First-principles data

Sr4Zr3HfO12 (P4/mmm), at 2 GPa | DFT (PBEsol) | volume per atom 13.9 Å³ per atom
NiPd<sub>2</sub>Si<sub>4</sub> (No. 166) | DFT (PBEsol) | lowest optical-branch frequency at the BZ center (negative for an imaginary mode) 64.02 1/cm
KO<sub>4</sub>Cl (No. 137) | DFT (PBEsol) | formation enthalpy -0.75 eV/atom; vs expt.: KO4Cl (Pnma): formation enthalpy = -432.75 kJ/mol (298 K)
CrBaF<sub>6</sub> (No. 225), in the SrCrF<sub>6</sub> lattice | PBEsol+DMFT | maximum long-time d-shell magnetic moment in the paramagnetic phase 1.931 Bohr magnetons | maximum instantaneous local moment of a d shell 2.182 Bohr magnetons
zinc-blende tin monotelluride | DFT-LDA | volume per atom 43.2 Å³ per atom; vs expt.: SnTe (Fm-3m): volume = 31.55 Å³/atom (diffraction)
V<sub>2</sub>O (No. 164) | mBEEF | near-Fermi-level density of states (DOS, window half-width ≈ 0.2 eV) 0.660 states/eV per atom | average Fermi velocity 2.521 10⁵ m/s
K2OsBr6 (Fm-3m), -2% uniaxial strain along [111] | DFT (r2SCAN) | a 10.31 angstrom | crystal density 4.528 g/cm³ | mean NN distance 2.737 angstrom | shortest bond length from Os to its first coordination sphere 2.489 angstrom | distance from Os to its farthest first-shell neighbor 2.489 angstrom | mean transverse strain ε<sub>trans</sub> 0.548 %; vs expt.: unstrained K2OsBr6 (K2PtCl6 type (J1_1), Fm-3m): a = 10.32 Å
K2NiF4-type dicalcium germanate, under biaxial strain of -0.75% in the (001) plane | DFT-LDA | orientationally averaged effective hole mass (harmonic average) 1.192 m_0 | strain energy E<sub>s</sub> 1.365 meV per atom | average in-plane stress (tensile positive) -2.332 GPa
Ti4Pd4Cu4Ga2AlIn (I-42m) | AM05 | near-Fermi-level density of states (DOS, window half-width ≈ 0.4 eV) 0.492 states/eV per atom
Al<sub>2</sub>CaP<sub>2</sub> (No. 194) | DFT (PBEsol) | second-order elastic constant C<sub>33</sub> 132.0 GPa | second-order elastic constant C<sub>44</sub> 41.47 GPa | Poisson's ratio (Voigt–Reuss–Hill average) 0.231 | longitudinal wave speed c<sub>L</sub> in a polycrystal 7.364 km s⁻¹ | isotropic aggregate V<sub>S</sub> 4.357 km s⁻¹ | θ<sub>D</sub> from the mean sound velocity 520.9 K
InPtTi<sub>6</sub> (No. 200), under 3 GPa | hybrid DFT (HSE06) | computed band-gap energy 0.00 eV
Sn<sub>2</sub>Na<sub>2</sub>O<sub>5</sub> (No. 12) | DFT (PBEsol) | volume per atom 16.3 Å³ per atom
RbFeO6I (P312), at 5 GPa | LDA+U (remark: doubtful: it relaxed to a cell whose proportions differ from the given one's by over 8%) | computed band-gap energy 0.00 eV
Al<sub>2</sub>MnV (No. 123), under biaxial strain of +3% in the (001) plane | PBEsol+DMFT | maximum long-time d-shell magnetic moment in the paramagnetic phase 2.217 Bohr magnetons | maximum instantaneous local moment of a d shell 2.724 Bohr magnetons
Ga<sub>2</sub>CuV (No. 123) | optB88-vdW | second-order elastic constant C<sub>13</sub> 97.65 GPa | second-order elastic constant C<sub>33</sub> 215.6 GPa | second-order elastic constant C<sub>44</sub> 73.50 GPa | Poisson's ratio (Voigt–Reuss–Hill average) 0.278 | longitudinal wave speed c<sub>L</sub> in a polycrystal 5.462 km s⁻¹ | isotropic aggregate V<sub>S</sub> 3.031 km s⁻¹
1T''-vanadium(IV) telluride (No. 12), under biaxial strain of +1% in the (010) plane | BEEF-vdW | near-Fermi-level density of states (DOS, window half-width ≈ 0.2 eV) 0.630 states/eV per atom | strain energy E<sub>s</sub> 0.997 meV per atom | average in-plane stress (tensile positive) 0.657 GPa
GeZr3SnO10 (R3m) | DFT (PBEsol) | average electron effective mass 0.81 m_0
Ba2HgSe2F2 (P-4m2) | DFT (PBEsol) | computed direct band gap 1.246 eV
ZnHg<sub>2</sub>O<sub>3</sub> (No. 36) | DFT (r2SCAN) | volume per atom 15.5 Å³ per atom
In<sub>4</sub>Ni (No. 88) | PET-OMat-S (machine-learned potential) | lowest optical-branch frequency at the BZ center (negative for an imaginary mode) 36.58 1/cm
Y3Sc3Al2N8 (R3m), -0.75% uniaxial strain along [1-100] | HISS | volume per atom 11.6 Å³ per atom
RuZr<sub>4</sub>Si<sub>4</sub> (No. 12), [010]–[001] shear strain: +1.2% | AM05 | near-Fermi-level density of states (DOS, window half-width ≈ 0.2 eV) 0.478 states/eV per atom
Fe<sub>2</sub>Sb<sub>3</sub> (No. 167), (0001)-plane biaxial strain: +1.5%, cell clamped out of plane | rVV10 | net magnetic moment μ 0.30 Bohr magnetons per atom
NiAgBa<sub>2</sub>Sb<sub>2</sub> (No. 187) | rev-vdW-DF2 | net magnetic moment μ 0.04 Bohr magnetons per atom
V<sub>2</sub>NiCoP<sub>4</sub> (No. 164) | RPA@r2SCAN | formation enthalpy -0.59 eV/atom
Pd<sub>2</sub>Ta<sub>3</sub> (No. 139), under biaxial strain of -3% in the (100) plane | LAK | near-Fermi-level density of states (DOS, window half-width ≈ 0.2 eV) 0.690 states/eV per atom
ZnPt<sub>4</sub>Fe (No. 123) | SCAN+rVV10 | near-Fermi-level density of states (DOS, window half-width ≈ 0.2 eV) 0.492 states/eV per atom | spin polarization near E<sub>F</sub> -26.93 % | largest on-site spin moment 3.269 Bohr magnetons
MoLi<sub>2</sub>Se<sub>4</sub> (No. 227) | vdW-DF-C09 | bulk elastic modulus 30 GPa
Sb3AsTe3 (R-3m) | rev-vdW-DF2 (remark: doubtful) | near-Fermi-level density of states (DOS, window half-width ≈ 0.4 eV) 0.209 states/eV per atom
Mg2Pb5S5Se2 (Cm) | DFT (PBEsol) | formation enthalpy -0.76 eV/atom
MnTi<sub>2</sub>F<sub>9</sub> (No. 164) | WC | near-Fermi-level density of states (DOS, window half-width ≈ 0.4 eV) 0.431 states/eV per atom | spin polarization near E<sub>F</sub> 73.41 % | largest on-site spin moment 4.414 Bohr magnetons
titanium (No. 191), +0.5% axial strain in the [0001] direction | hybrid DFT (HSE06) | volume per atom 17.0 Å³ per atom; vs expt.: unstrained Ti (P63/mmc): volume = 17.66 Å³/atom (diffraction)